r2SCAN meta-GGA predicts that cubic rhenium trioxide (remark: doubtful) has a N(E) within ~0.2 eV of EF of 0.212 states/eV per atom. DFT (PBEsol) predicts that fcc titanium has a N(E) within ~0.2 eV of EF of 1.645 states/eV per atom, a ⟨vF⟩ of 3.566 10⁵ m/s, a free-carrier plasma energy averaged over all directions of 6.030 eV and a directionally averaged resistivity–mean free path product of 5.264 10⁻¹⁶ Ω m². Experimentally, Ti (P63/mmc) has a plasma energy of 2.52 eV (Drude fit by eye to infrared optical constants). DFT (PBEsol) gives δ′-dititanium nitride a N(E) within ~0.2 eV of EF of 0.411 states/eV per atom, a free-carrier plasma energy averaged over all directions of 3.046 eV, a basal-plane Drude plasma energy ħω_p of 3.204 eV, a free-carrier plasma energy in the c direction of 2.702 eV, a directionally averaged resistivity–mean free path product of 18.16 10⁻¹⁶ Ω m² and a (ρλ)_ab of 15.94 10⁻¹⁶ Ω m². WC predicts that WSiAs (P4/nmm) has a N(E) within ~0.2 eV of EF of 0.513 states/eV per atom.